Calculated properties

[optB88-vdW] triclinic C7H5Br2NO2 (No. 2), [001] axis strained uniaxially by -2% (remark: doubtful): mean electron effective mass = 6.24 electron masses
[EAM (force field)] tetragonal AlAu5 (No. 123): elastic constant C11 = 127.3 GPa, elastic constant C12 = 142.7 GPa, elastic constant C13 = 121.8 GPa, elastic constant C33 = 137.6 GPa, elastic constant C44 = 36.70 GPa
[MS-B86bl] cubic I6K2MgPb (No. 225) (remark: doubtful): hole mass (harmonic mean over directions) = 0.977 m_e
[PET-OMat-S (machine-learned potential)] tetragonal Ga5Mn2 (No. 127): volume = 14.9 Å³ per atom [experiment: volume 15.19 Å³/atom (293 K, diffraction)]
[PBEsol] rhombohedral Ca4Co3Ir3Pb2 (No. 166): net magnetic moment = 0.27 μB per atom
[PBEsol] rhombohedral CdFr4P2 (No. 166) (remark: without LO-TO splitting): highest zone-center phonon frequency = 338 cm⁻¹
[HSE06] Mo4ZrN4 (I4/m): calculated band gap = 0.00 eV
[r2SCAN] cubic Cu3W (No. 225), (001)-plane biaxial strain: -3.6% (remark: doubtful: the average over energy may be far from the value at the Fermi level itself, and can even change the other way): density of states within about 0.2 eV of the Fermi level = 0.549 states/eV per atom
[HSE06] tetragonal Pd2PtV3 (No. 123): calculated band gap = 0.00 eV
[MACE-MPA-0 (machine-learned potential)] tetragonal CoGa5La (No. 123) (remark: without LO-TO splitting): highest zone-center phonon frequency = 217 cm⁻¹
[PET-OMat-S (machine-learned potential)] trigonal Hg2Mg3S8Zn3 (No. 156): elastic constant C44 = 18.64 GPa, Poisson's ratio (Hill average) = 0.334, longitudinal speed of sound in a polycrystal = 4.526 km/s, transverse speed of sound in a polycrystal = 2.259 km/s, elastic Debye temperature = 265.6 K
[PET-OMAD-S (machine-learned potential)] NbPtPb (P-62m): bulk modulus = 154 GPa
[LDA] trigonal SSb (No. 164): volume = 23.8 Å³ per atom
[PBEsol] ScGaAl2N4 (C2/m): volume = 9.3 Å³ per atom
[LDA] rhombohedral Hf4IrNi3 (No. 166) (remark: doubtful: it includes the strain energy of another functional's geometry): formation energy = -0.57 eV per atom
[evGW@r²SCAN] MgCu2SnS4 (P-42m): calculated smallest direct gap = 0.946 eV [experiment: MgCu2SnS4 (I-42m): band gap 1.6 eV]
[mTASK] Li6PSe5Cl (F-43m): mean electron effective mass = 0.40 electron masses
[HSE06] tetragonal MnZr2 (No. 139): calculated band gap = 0.00 eV
[HSE06] WPt2SSe5 (P3m1): calculated band gap = 0.00 eV
[r2SCAN] NaRhF6 (R-3), +0.5% biaxial strain in the (0001) plane (remark: doubtful: the cell may not be fully relaxed): lattice constant a = 5.112 Å, density = 3.616 g/cm³ [experiment: unstrained NaRhF6 (R-3): a = 5.24, c = 14.62 Å (powder XRD)]
[AM05] tetragonal CaO2 (No. 139), at 8 GPa: calculated band gap = 2.80 eV
[PBEsol] FeCdGe2As4 (I-4): formation energy = 0.07 eV per atom
[LDA] monoclinic Al4CoNb2 (No. 8), ferromagnetic configuration (remark: doubtful: it includes the strain energy of another functional's geometry): formation energy = -0.23 eV per atom
[mBEEF] tetragonal AlAuSe2 (No. 122): calculated smallest direct gap = 0.628 eV